First-principles data

1. MgZnO$_{2}$ (magnesium zinc oxide) (space group P3m1, trigonal), (10$\bar{1}$0)-plane biaxial strain: +1%: HSE06@PBE computed bandgap energy 3.4 eV [observed: MgZnO2 (alloy, P63mc): band gap 4.5 eV (film)]